Ba2Cu3P (Pmm2, No. 25) / r2SCAN / energy of formation: -0.38 eV per atom
Mn2Pt3Cu (P4/mmm) / r2SCAN / energy of formation: -0.56 eV per atom
Ba2SrSnO (P4/mmm, No. 123) / LDA / energy of formation: -1.63 eV per atom
In3Sb2 (P-3m1, No. 164) / PBEsol / energy of formation: 0.01 eV per atom
Be2HgZnSe4 (P3m1) / PBEsol / energy of formation: -0.53 eV per atom
VZr2Se6 (P-31m, No. 162) / HSE06+D3(BJ) (remark: doubtful: the run may have ended in a false, metastable or unconverged electronic or spin state) / energy of formation: -1.27 eV per atom
Ge2C3 (C2/m, No. 12) / PBEsol / energy of formation: 0.93 eV per atom
ZnGa2SiN4 (Pmm2, No. 25) / r2SCAN / energy of formation: -0.71 eV per atom
B3AlN3As (Pm, No. 6) / HSE06 / energy of formation: -0.53 eV per atom
Sn2Ge2RuP4 (P1, No. 1) / LDA (remark: doubtful: it includes the strain energy of another functional's geometry) / energy of formation: -0.19 eV per atom
pyrite-type PdN2 (Pa-3) / SevenNet-l3i5 (machine-learned potential) / energy of formation: 0.43 eV per atom
Pt3Au2 (P-3m1, No. 164) / r2SCAN / energy of formation: 0.05 eV per atom
ZrSiO4 (F-43m) / PBEsol / energy of formation: -3.05 eV per atom [observed: ZrSiO4 (I41/amd): formation enthalpy -2035 kJ/mol (powder, 298 K, oxide melt solution calorimetry)]
In3PSb2 (P3m1) / rMS-RPBEl / energy of formation: -0.10 eV per atom
Ti3V (Cmcm) / rev-vdW-DF2 (remark: doubtful: it includes the strain energy of another functional's geometry) / energy of formation: 0.06 eV per atom
ordered Hf0.5Ti0.5TaN (Pm, No. 6) / PBEsol / energy of formation: -1.23 eV per atom